{"formula": "Ba2BiTaO6", "sg": "C2/m", "case": "-4.5% uniaxial strain along [010], other dimensions held", "xc": "DFT-LDA", "calculated lowest direct band-gap energy E_dir [eV]": 2.156, "expt.": "Ba2BiTaO6 (R-3): band gap 3.2 eV (film, 40 nm, optical absorption)"}
{"formula": "tetragonal Na2La2SbCl5", "sg": "I4/mmm", "xc": "GW (G₀W₀@r2SCAN)", "calculated lowest direct band-gap energy E_dir [eV]": 0.648}
{"formula": "trigonal MgGeZnSe3", "sg": "P3m1", "case": "using the MgSnZnSe3 cell parameters", "xc": "DFT-LDA", "remark": "doubtful: the gap is so narrow that the bands may be crossed or inverted", "calculated lowest direct band-gap energy E_dir [eV]": 0.928}
{"formula": "triclinic C3Se8", "sg": "P-1", "case": "under an applied pressure of 1.5 GPa", "xc": "rev-vdW-DF2", "calculated lowest direct band-gap energy E_dir [eV]": 0.930}